DFT results

[GFN1-xTB (tight binding)] TaMo3S8 in Pmm2, #25 (remark: doubtful: it relaxed to a cell whose proportions differ from the given one's by over 8%): DOS within ~0.4 eV of EF = 0.296 states/eV per atom
[PBE] TaNbN2 in Imm2, Imm2 order with 58% unlike pairs: DOS within ~0.4 eV of EF = 0.092 states/eV per atom
[PW91] CoRh2CuAl8 in Cmmm, #65: DOS within ~0.4 eV of EF = 0.414 states/eV per atom
[SCAN] Ti8Si5Ge3 in Pm: DOS within ~0.4 eV of EF = 0.510 states/eV per atom
[r2SCAN] Nb3TaSi8 in C222, #21: DOS within ~0.4 eV of EF = 0.285 states/eV per atom
[rev-vdW-DF2] BaSn2O3 in P4/nmm: DOS within ~0.4 eV of EF = 0.198 states/eV per atom
[r2SCAN] β-Fe2PO5 in I41/amd, -1% uniaxial strain along [110]: DOS within ~0.4 eV of EF = 0.132 states/eV per atom, max. atomic spin moment ms = 3.897 μB, strain energy per atom = 0.780 meV per atom, longitudinal stress in uniaxial tension (+) or compression (−) = -2.092 GPa [measured: unstrained Fe2PO5 (Pnma): ordered moment 4.22 μB (for Fe, the larger of two iron sites, at 12.1 K)]
[PBEsol] InBiSe in P3m1, #156: DOS within ~0.4 eV of EF = 0.541 states/eV per atom
[PBE+D3(BJ)] Ti2S2TeSe in P3m1: DOS within ~0.4 eV of EF = 0.382 states/eV per atom
[PBE+D3(BJ)] klockmannite CuSe in P63/mmc: DOS within ~0.4 eV of EF = 0.341 states/eV per atom
[rev-vdW-DF2] Ta2NbWCo12 in I4/mmm, +1.6% biaxial strain in the (001) plane: DOS within ~0.4 eV of EF = 0.995 states/eV per atom
[PBE] AlB5N3P3 in Amm2, #38 (remark: doubtful): DOS within ~0.4 eV of EF = 0.135 states/eV per atom
[PBEsol] Li4CoF7 in F-43m, #216 (remark: doubtful): DOS within ~0.4 eV of EF = 0.325 states/eV per atom, spin polarisation near the Fermi level = -97.00 %
[PBEsol] Cs3Cu8Se6 in C2/m, #12 (remark: doubtful): DOS within ~0.4 eV of EF = 0.235 states/eV per atom
[PBEsol] MoV3O8 in C2/m, #12, (001) biaxial strain, ε = +1.5%: DOS within ~0.4 eV of EF = 0.603 states/eV per atom, spin polarisation near the Fermi level = 44.49 %, max. atomic spin moment ms = 0.947 μB, strain energy per atom = 3.252 meV per atom, mean in-plane stress (negative in compression) = 3.659 GPa
[PBE+D3(BJ)] TaNbW2S8 in P1, #1, -3% (100) biaxial strain, out-of-plane dimension fixed (remark: doubtful: it relaxed to a cell whose proportions differ from the given one's by over 8%): DOS within ~0.4 eV of EF = 0.431 states/eV per atom, strain energy per atom = 28.59 meV per atom, mean in-plane stress (negative in compression) = -8.813 GPa